crystal  space group  case  method  remark  result  expt.
FeAg2ZnO4  P2/m  spins parallel  BEEF-vdW  -  largest single-site spin moment (m_max) 1.757 μ_B  -
TiTa2Se4  C2/m  -  HSE06  -  largest single-site spin moment (m_max) 1.228 μ_B  -
C10H14FeN4O12  P-1  -  rVV10  -  largest single-site spin moment (m_max) 3.525 μ_B  -
SmSI  R-3m  -  rev-vdW-DF2  -  largest single-site spin moment (m_max) 5.195 μ_B  -
PbNi2Cl6  P-31m  -  LDA  -  largest single-site spin moment (m_max) 1.416 μ_B  -
Cu2CdSnO4  C2  -  HSE06+D3(BJ)  -  largest single-site spin moment (m_max) 0.691 μ_B  -
MgNiO2  Pmmm  -  WC  -  largest single-site spin moment (m_max) 1.317 μ_B  -
Hf4Fe4Cu2Rh2AlIn3  Fmm2  (001) in-plane biaxial strain of +1%, no out-of-plane cell relaxation  r2SCAN  doubtful  largest single-site spin moment (m_max) 2.247 μ_B; total energy per atom referenced to zero strain 3.052 meV/atom; mean in-plane normal stress in the tension-positive convention 2.942 GPa  -
CrSiO3  Pmma  -  SOGGA  not the ground state  largest single-site spin moment (m_max) 3.581 μ_B  -
Mg5MnS6  C2/m  -  optB88-vdW  -  largest single-site spin moment (m_max) 4.284 μ_B  -
YFe4Cu3O12  Im-3  UUDD spin arrangement  HSE03  -  largest single-site spin moment (m_max) 1.031 μ_B  -
Ti5Co4Al  P4/mmm  (110) biaxial strain, ε = -2%  PBEsol+SOC  -  largest single-site spin moment (m_max) 0.576 μ_B; largest orbital moment magnitude on any atom 0.019 μ_B  -
Cr2Al  P-3m1  moments aligned ↑↑↓  WC  -  largest single-site spin moment (m_max) 0.000 μ_B; energy relative to the ferromagnetically initialized state 0.000 meV per Cr atom  Cr2Al (tetragonal MoSi2 type, I4/mmm): ordered moment = 1.06 μB (for Cr, 298 K, powder neutron diffraction)
CoCl2  Fm-3m  -  M08-SO  not the ground state  largest single-site spin moment (m_max) 2.746 μ_B  CoCl2 (rhombohedral, R-3m): ordered moment = 3.1 μB (for Co, neutron diffraction)
CrPt2Sn  Fm-3m  -  PBEsol  not the ground state  largest single-site spin moment (m_max) 3.306 μ_B  -
O3-lithium chromium oxide  -  +1.6% uniaxial deformation along [0001]  WC  not the ground state  largest single-site spin moment (m_max) 2.600 μ_B  unstrained LiCrO2 (R-3m): ordered moment = 2.68 μB (for Cr, give or take 0.13)
barium iron niobate  Fm-3m  -  HSE06  not the ground state  largest single-site spin moment (m_max) 4.230 μ_B  -
Cr5NiSe8  P2/m  -  HSE06  doubtful  largest single-site spin moment (m_max) 3.543 μ_B  -
CoCrS2Br2  -  nanosheet, +2% uniaxial strain along the shortest lattice vector  HSE06  -  largest single-site spin moment (m_max) 2.815 μ_B  -
ErTeBr  Pmmn  keeping the ErSeBr lattice  HSE06+D3(BJ)  -  largest single-site spin moment (m_max) 2.960 μ_B  -
GdBi2O4Cl  P4/mmm  (001) biaxial strain, ε = -2%  HSE06  -  largest single-site spin moment (m_max) 6.894 μ_B; total energy per atom referenced to zero strain 10.87 meV/atom; mean in-plane normal stress in the tension-positive convention -5.217 GPa  -
Rb2MnFeC6N6  Fm-3m  -  mBEEF  -  largest single-site spin moment (m_max) 4.532 μ_B  -
BaEuCu2Se2F2  P4mm  (001) biaxial strain, ε = -2%  PBEsol  -  largest single-site spin moment (m_max) 6.617 μ_B; total energy per atom referenced to zero strain 4.751 meV/atom; mean in-plane normal stress in the tension-positive convention -2.004 GPa  -
CrVF6  R-3  -  r2SCAN  -  largest single-site spin moment (m_max) 2.901 μ_B  -